Simulation summary

| Formula | Symmetry | System | Theory | Remark | Highest zone-center phonon frequency [cm⁻¹] | observed |
|---|---|---|---|---|---|---|
| ordered Sn<sub>0.5</sub>Ge<sub>0.5</sub>O<sub>2</sub> | Pmn2<sub>1</sub> | - | PBE | without LO-TO splitting | 743 | - |
| Li<sub>3</sub>P | P6/mmm | - | LDA | without LO-TO splitting | 564 | - |
| PbZnTe2 | - | sheet, +1% biaxial strain in its plane | PBE | without LO-TO splitting | 190 | - |
| ordered W<sub>0.5</sub>Mo<sub>0.5</sub>S<sub>2</sub> | - | 2D form, biaxial strain ε<sub>∥</sub> = +2% | Stillinger-Weber (force field) | without LO-TO splitting | 498 | - |
| ordered Hf<sub>0.5</sub>Ti<sub>0.5</sub>N | Pmmn | - | vdW-DF-C09 | without LO-TO splitting | 683 | - |
| AsCu<sub>3</sub>S<sub>3</sub> | R3c | - | PET-MAD-S 1.6 (machine-learned potential) | without LO-TO splitting | 363 | - |
| BiHgMg | F-43m | - | PBE | doubtful; without LO-TO splitting | 173 | - |
| AlGa<sub>2</sub>N<sub>3</sub> | P3m1 | uniaxially strained by +3% along [11-20], zero transverse strain | LDA | without LO-TO splitting | 743 | - |
| CdHgSeTe | Pmm2 | - | LDA | without LO-TO splitting | 187 | - |
| Ge-I | - | - | BLYP | without LO-TO splitting | 264 | highest zone-centre phonon = 300.7 cm⁻¹ (diamond, single crystal, 298 K, Raman scattering) |
| PdPtSi<sub>2</sub> | P2<sub>1</sub>/m | - | PET-OMat-S (machine-learned potential) | without LO-TO splitting | 387 | - |
| Al<sub>2</sub>CoPt | Imm2 | - | MACE-MPA-0 (machine-learned potential) | without LO-TO splitting | 332 | - |
| rocksalt CsI | - | ε<sub>biax</sub> = -3% in the (001) plane | PBE | without LO-TO splitting | 69 | unstrained CsI (Pm-3m): highest zone-centre phonon = 63.71 cm⁻¹ (measured phonon dispersion) |
| Mg2ZrTiS6 | R3 | -3% uniaxial strain along [11-20] | PET-OMAD-S (machine-learned potential) | without LO-TO splitting | 358 | - |
| cubic AsGa | - | uniaxially strained by -3% along [001], zero transverse strain | Tersoff (force field) | without LO-TO splitting | 365 | unstrained AsGa (F-43m): highest zone-centre phonon = 267.5 cm⁻¹ (zone-centre TO phonon) |
| In<sub>4</sub>MgO<sub>8</sub>Zn | F-43m | - | SevenNet-0 (machine-learned potential) | without LO-TO splitting | 560 | - |
| B3 AlAs | - | in the GaAs lattice | PBEsol | without LO-TO splitting | 357 | unstrained AlAs (zinc blende, F-43m): highest zone-centre phonon = 363 cm⁻¹ (Raman) |
| tetragonal O<sub>3</sub>PbTi | - | - | PET-MAD-S 1.6 (machine-learned potential) | without LO-TO splitting | 703 | highest zone-centre phonon = 794 cm⁻¹ (tetragonal, single crystal, A1(LO3) mode, Raman) |
| AlAs<sub>2</sub>In<sub>2</sub>Sb | Imm2 | - | PBEsol | without LO-TO splitting | 336 | - |
| ordered AlSb<sub>0.25</sub>As<sub>0.75</sub> | P-43m | ε<sub>biax</sub> = +1.5% in the (001) plane | PBEsol | without LO-TO splitting | 377 | - |
| CoCr<sub>2</sub>FeO<sub>6</sub> | R3 | - | SevenNet-0 (machine-learned potential) | without LO-TO splitting | 436 | - |
| ordered In<sub>0.5</sub>Ga<sub>0.5</sub>Te | P4/mmm | - | PBE | without LO-TO splitting | 115 | - |
| alpha-OSn | P4/nmm | ε<sub>biax</sub> = -3% in the (001) plane | LDA | without LO-TO splitting | 523 | - |
| fluorite-type PtSn<sub>2</sub> | - | - | PET-OMat-S (machine-learned potential) | without LO-TO splitting | 129 | - |